Simulation summary

## DyAs [Fm-3m]
BLYP results
lattice parameter a: 5.910 Å
expt.: a = 5.794 Å (NaCl type)

## stannite Cu2CdSnSe4
optB86b-vdW results
lattice parameter a: 5.870 Å
cell length c: 11.509 Å
expt.: a = 5.825, c = 11.389 Å (295 K, powder XRD)

## orthorhombic Fe3Al2Si4 [Cmcm]
rVV10 results
lattice parameter a: 3.663 Å
b: 12.275 Å
cell length c: 10.123 Å
expt.: a = 3.669, b = 12.385, c = 10.147 Å (293 K, diffraction, on the paper's own axes)

## Magnéli phase V4O7
r2SCAN results
lattice parameter a: 5.544 Å
b: 6.768 Å
cell length c: 6.973 Å
beta: 70.28 °
angle between the a and b axes: 75.16 °
expt.: a = 5.504 Å (four-circle X-ray diffraction, on the paper's own axes)